DFT results

NaCl-type LaN by DFT-LDA → calculated band gap 0.0 eV
wurtzite SiGe (P63mc), (11-20) surface, 5.9 Å film, hydrogen-capped by HSE06@PBE → calculated band gap 2.8 eV [expt.: Si0.5Ge0.5 (alloy, amorphous): optical gap = 1.43 eV (film, hydrogenated a-Si,Ge:H, about 50 at.% Ge, magnetron sputtered, Tauc plot)]
InGa5N6 (Cm) by HSE06@PBE → calculated band gap 2.2 eV
gallium tantalum oxide (GaTaO4) (I4_1/amd), (110) facet, 9.1 Å film by PW91 → calculated band gap 3.4 eV [expt.: bulk GaTaO4 (P2/c): band gap = 4.61 eV (powder, diffuse reflectance)]